Simulation summary

Q: What does DFT-r2SCAN give for TaCo$_{2}$P$_{3}$ in P$\bar{6}$m2?
A: The ρ is 8.31 g cm⁻³, the energy above the convex hull of competing phases is 57 meV/atom, the energy of cohesion is 5.22 eV per atom and the electronic DOS g(E$_{F}$) is 0.57 per eV per atom.

Q: What does DFT-r2SCAN give for GaThN in Cmcm?
A: The formation enthalpy is -1.3 eV per atom.

Task: estimate the B3LYP result for rhombohedral W₂BeMgN₄ in #160.
Answer: average volume per atom 9 Å³/atom

Task: estimate the DFT-r2SCAN result for Pd$_{5}$CdSe in P4/mmm.
Answer: average C$_{abs}$/V of a small sphere in water (λ = 700–1350 nm) 3.3 μm² per μm³ and average C$_{abs}$/V of a small sphere in water (λ = 400–700 nm) 17.7 μm² per μm³

Q: What does DFT-HSE06 give for LiSrSb in P6$_{3}$/mmc?
A: The average volume per atom is 28 Å³/atom.
Experiment gives LiSrSb (Pnma) a volume of 27.29 Å³/atom (diffraction).

Q: What does DFT-r2SCAN give for K2InAlS4 in I-4?
A: The electron band mass is 0.43 mₑ.

Q: What does G0W0 from r2SCAN (with r2SCAN's spin-orbit coupling added) give for Tl$_{4}$Nb$_{2}$O$_{7}$ in P$\bar{3}$m1?
A: The calculated lowest direct energy gap at the G0W0 level including spin–orbit interaction is 4.29 eV and the calculated difference between the direct and fundamental band gaps (G0W0+SOC) is 0.42 eV.

Q: What does DFT-PBE give for Ba$_{2}$PtGa in Amm2?
A: The formation enthalpy is -0.6 eV per atom.

Task: estimate the DFT-r2SCAN result for BaAg$_{2}$Se$_{2}$ in I4$_{1}$/amd.
Answer: high-frequency relative permittivity 5.89

Task: estimate the isotropic Eliashberg theory in PBEsol result for LaRu$_{3}$B$_{2}$ in P6/mmm.
Answer: isotropic Eliashberg T$_{c}$ 2.7 K

Q: What does r2SCAN+rVV10 give for ZrSnO$_{3}$ in R$\bar{3}$?
A: The magnetization M is 0.0 μB/atom.

Q: What does r2SCAN+rVV10 give for InZrS3Cl in P21/m (remark: or more)?
A: The heaviest principal electron mass is 50 mₑ.

Q: What does the Hubbard-I limit (on PBEsol, with multiplets scaled to measurement) give for ytterbium(II) bromide in Pbcn?
A: The Hubbard-I f-ion valence is 2.

Q: What does PBEsol, at 300 K with vibrations give for Ba$_{2}$HgBi in Fm$\bar{3}$m?
A: The PBEsol volume at room temperature including vibrational effects is 36.94 Å³/atom.

Q: What does DFT (LDA) give for Bi$_{2}$Ti$_{2}$Po$_{2}$S$_{3}$ in P$\bar{6}$m2?
A: The magnetization M is 0.0 μB/atom.

Q: What does a fit to the RPA's screening (on r2SCAN's bands) give for KLiHgS$_{2}$ in P3m1?
A: The screening wave vector is 1.20 Å⁻¹.